DFT results

Na2OHI [I4/mmm, no. 139] / PBE / calculated least direct gap: 3.52 eV
Lu3LaO6 [Pmc21, no. 26] / PBE / density: 8.87 g/cm³ / energy above competing phases: 76 meV/atom / cohesive energy: 6.97 eV/atom
Ag5Sr [P6/mmm, no. 191] / r²SCAN / volume: 21.6 Å³/atom; vs experiment: volume = 21.47 Å³/atom (diffraction)
Fe2Mn3NaS6 [C2, no. 5] / r²SCAN / net moment: 0.50 μB/atom
marcasite-type OsP2 [Pnnm] / PBE / net moment: 0.00 μB/atom
FeMn2Nb3B4 [Pmmn, no. 59] / r²SCAN / density: 7.12 g/cm³ / energy above competing phases: 39 meV/atom / cohesive energy: 6.08 eV/atom / states at Fermi level: 0.38 per eV per atom
Be2Mo2Zr [P4/mbm, no. 127] / r²SCAN / volume: 13.7 Å³/atom
NaOH [C2/c] / PBE / net moment: 0.00 μB/atom
Ni2VLiSb2 [R3m, no. 160] / PBEsol / density: 7.19 g/cm³
AuCuRu2 [Pmm2, no. 25] / r²SCAN / energy of formation: 0.32 eV/atom
WTa2B4 [Immm, no. 71] / PBE / bulk modulus: 304 GPa
Mg2SiS4 [I-4, no. 82] / PBE / energy of formation: -1.06 eV/atom
AuCuRb2Cl6 [I4/mmm, no. 139] / HSEsol / calculated least direct gap: 1.25 eV / density: 4.03 g/cm³ / energy above competing phases: 20 meV/atom
Ga2NH2F5 [C2, no. 5] / r²SCAN+rVV10 / density: 4.33 g/cm³ / energy above competing phases: 14 meV/atom / cohesive energy: 4.14 eV/atom
LiTlCoS2 [P21/c] / r²SCAN / energy of formation: -0.76 eV/atom
namansilite (MnNaSi2O6) / PBE / density: 3.48 g/cm³ / energy above competing phases: 18 meV/atom / cohesive energy: 5.64 eV/atom; vs experiment: density = 3.61 g/cm³ (namansilite (pyroxene))
MoWBa2O6 [Fm-3m, no. 225] / r²SCAN / energy of formation: -2.66 eV/atom
MoBi2O5Br2 [Amm2, no. 38] / HSE06 / calculated least direct gap: 2.83 eV
CoZnF6 [R-3, no. 148] / r²SCAN+U / largest atomic moment: 0.93 μB / magnetisation: 0.00 T / lead of parallel spins over the best other order: -1 meV per magnetic atom
β-SbO2 [C2/c, no. 15] / r²SCAN+D3 / volume: 12.7 Å³/atom; vs experiment: volume = 12.66 Å³/atom (diffraction)
ReRuCl6 [P-31m, no. 162] / r²SCAN+rVV10 / largest atomic moment: 1.58 μB / magnetisation: 0.00 T
PbCs2O2 [P-1, no. 2] / r²SCAN+rVV10 / density: 6.07 g/cm³ / energy above competing phases: -15 meV/atom / cohesive energy: 3.50 eV/atom
UCa2F7 [Immm, no. 71] / r²SCAN / energy of formation: -4.05 eV/atom
CdNa2S2 [Pbcn, no. 60] / HSE06 / calculated least direct gap: 2.89 eV